Simulation summary

monoclinic Ca$_{4}$CdCuO$_{6}$ (space group C2/m)
functional: WC
remark: doubtful: the run may have ended in a false, metastable or unconverged electronic or spin state
largest single-site spin moment (m$_{max}$): 0.000 μ_B

rhombohedral Li$_{2}$ReCl$_{6}$ (space group R$\bar{3}$)
functional: PBEsol+SOC
largest single-site spin moment (m$_{max}$): 2.203 μ_B
maximum absolute site-resolved orbital moment m$_{orb}$: 0.077 μ_B

tetragonal K$_{2}$MnF$_{2}$Cl$_{4}$ (space group I4/mmm)
functional: r2SCAN+SOC
largest single-site spin moment (m$_{max}$): 2.940 μ_B
maximum absolute site-resolved orbital moment m$_{orb}$: 0.000 μ_B

MnF2Cl2 (space group P2/c), at 4.5 GPa
functional: vdW-DF2
largest single-site spin moment (m$_{max}$): 2.590 μ_B

orthorhombic VCrPt$_{4}$ (space group Pmmm), uniaxially strained by +3% along [010], zero transverse strain
functional: DFT-HSE06
remark: doubtful: the cells may be in different spin or electronic states, so their differences needn't come from the stated change
largest single-site spin moment (m$_{max}$): 3.597 μ_B
ΔE vs. the undeformed cell: 3.995 meV/atom
σ (uniaxial, tension positive): 4.955 GPa

cubic Mn$_{2}$CoAl (space group F$\bar{4}$3m), (110) in-plane biaxial strain of +3%, no out-of-plane cell relaxation
functional: DFT-PBEsol
remark: doubtful
largest single-site spin moment (m$_{max}$): 2.629 μ_B
ΔE vs. the undeformed cell: 26.36 meV/atom
average in-plane stress (σ$_{xx}$ + σ$_{yy}$)/2 (tensile > 0): 11.50 GPa

monoclinic MgCuF$_{4}$ (space group P2$_{1}$/c)
functional: PBE0
largest single-site spin moment (m$_{max}$): 0.847 μ_B

stannite-type Cu$_{2}$CoGeSe$_{4}$, same cell size and shape as Cu$_{2}$CoSnSe$_{4}$
functional: DFT-HSE06
largest single-site spin moment (m$_{max}$): 2.471 μ_B

cubic Cs$_{2}$KRuH$_{6}$ (space group Fm$\bar{3}$m)
functional: DFT-r2SCAN
remark: doubtful: the result may have an error that comes from the set-up or the analysis
largest single-site spin moment (m$_{max}$): 0.640 μ_B

ZrTiVS6 (space group Cm)
functional: HSE06+D3(BJ)
largest single-site spin moment (m$_{max}$): 1.042 μ_B

tetragonal Fr$_{2}$MoOI$_{5}$ (space group I4mm)
functional: PBEsol+U
remark: not the ground state
largest single-site spin moment (m$_{max}$): 1.008 μ_B

cubic TiPtAl$_{2}$ (space group Fm$\bar{3}$m)
functional: DFT-r2SCAN
remark: doubtful
largest single-site spin moment (m$_{max}$): 1.603 μ_B

VWTa2S8 (space group Pmm2, #25)
functional: HISS
largest single-site spin moment (m$_{max}$): 1.655 μ_B

orthorhombic CuCrO$_{2}$ (space group Cmcm)
functional: AM05+U
largest single-site spin moment (m$_{max}$): 2.948 μ_B
measured: CuCrO2 (R-3m): ordered moment = 2.8 μB (single crystal, for Cr, 5 K, neutron diffraction)

monoclinic NiPSe$_{3}$ (space group C2/m), biaxial ε$_{∥}$ = +2.4%, (001) plane
functional: r2SCAN+rVV10
remark: not the ground state
largest single-site spin moment (m$_{max}$): 1.383 μ_B
ΔE vs. the undeformed cell: 11.81 meV/atom
average in-plane stress (σ$_{xx}$ + σ$_{yy}$)/2 (tensile > 0): 3.509 GPa

tetragonal Li$_{2}$MnSnSe$_{4}$ (space group I$\bar{4}$), biaxial ε$_{∥}$ = -3%, (001) plane
functional: PBEsol+U+SOC
largest single-site spin moment (m$_{max}$): 4.561 μ_B
maximum absolute site-resolved orbital moment m$_{orb}$: 0.006 μ_B

monoclinic Ag$_{2}$FeInO$_{4}$ (space group C2/m)
functional: DFT (LDA)
largest single-site spin moment (m$_{max}$): 3.630 μ_B

MgFe2O3 (space group C2/m), at 4.5 GPa
functional: r2SCAN+SOC
remark: not the ground state
largest single-site spin moment (m$_{max}$): 3.549 μ_B
maximum absolute site-resolved orbital moment m$_{orb}$: 0.062 μ_B

monoclinic Ba$_{2}$CuNiO$_{4}$ (space group C2/m), biaxial ε$_{∥}$ = -1%, (001) plane
functional: SCAN0
largest single-site spin moment (m$_{max}$): 0.683 μ_B

monoclinic Sr$_{2}$MnPbTe$_{4}$ (space group P2/m), same cell size and shape as Sr$_{2}$CaPbTe$_{4}$
functional: DFT-r2SCAN
largest single-site spin moment (m$_{max}$): 4.739 μ_B

NiRhF6 (space group R-3), -1.2% biaxial strain in the (0001) plane
functional: sX-LDA
largest single-site spin moment (m$_{max}$): 1.846 μ_B

AcCuF6 (space group C2/m), at 10 GPa
functional: SCAN+rVV10
largest single-site spin moment (m$_{max}$): 1.213 μ_B

Sr2RuTlO6 (space group Fm-3m)
functional: DFT-r2SCAN
remark: not the ground state
largest single-site spin moment (m$_{max}$): 1.794 μ_B

rhombohedral MnCN$_{2}$ (space group R$\bar{3}$m)
functional: revPBE0
largest single-site spin moment (m$_{max}$): 4.483 μ_B